Simulation summary

* VPt [P4/mmm], (110) surface, 5.7 Å film: BEEF-vdW D(E) averaged from about 0.2 eV below to about 0.2 eV above E_F 1.211 states/eV per atom
* B₃PAsSb(010) slab [Cm, #8], 8.5 Å slab: SCAN electron affinity 4.76 eV
* La3RhAl3Ge2 [P31m], neutral La vacancy, 27-atom cell, from the pure elements: DFT-LDA (remark: doubtful: it includes the strain energy of another functional's geometry) formation energy E_f 3.71 eV
* francium potassium hydride FrK₂H₃ [P3̄m1, #164]: mTASK directional harmonic mean hole mass ⟨1/m_h*⟩⁻¹ 1.392 m0
* Fe₆CoPt intermetallic [I4/mmm, #139]: DFT (PBEsol) D(E) averaged from about 0.4 eV below to about 0.4 eV above E_F 0.765 states/eV per atom, spin polarisation near the Fermi level -36.32 %, largest single-site spin moment (m_max) 2.754 Bohr magnetons
* CsPbCl₂Br [P4/mbm, #127]: MACE-MPA-0 (machine-learned potential) incompressibility 17 GPa
* wolframite InNbO₄: MS2 mean atomic volume 12.1 Å³/atom; vs lab value: volume 11.96 Å³/atom (diffraction)
* rubidium sodium rhodium bromide Rb₂NaRhBr₆, film, in (101̄0) orientation,, approximately 13 Å thick, indexed in the unit cell of the ordered structure: DFT-LDA electron affinity 3.90 eV
* WCoPt₂ intermetallic [I4/mmm, #139], (100) face, 3.8 Å slab: BEEF-vdW magnetization M 0.46 μB/atom
* lanthanum yttrium sulfide La₆YS₈ [I4/mmm, #139], neutral La monovacancy (VLa), 30-site supercell: DFT (PBEsol) (remark: doubtful) D(E) averaged from about 0.4 eV below to about 0.4 eV above E_F 0.381 states/eV per atom
* chalcopyrite ZnSnAs2 [I-42d], Ta substituting for Zn, 1 in 8: optB88-vdW (remark: doubtful: the moment doesn't fit the electron count, so bands are partly filled on this k-mesh) total spin magnetic moment of the cell 1.651 Bohr magnetons, largest single-site spin moment (m_max) 0.675 Bohr magnetons
* Sr₄Zn₂N₂AsP [Pm, #6]: DFT (PBEsol) D_calc 4.717 g/cm³, mean nearest-neighbor separation 2.262 Å, unit cell dimension a 6.796 Å, lattice parameter b 3.959 Å, c lattice constant 8.458 Å, ∠(a, c) of the conventional cell 107.9 deg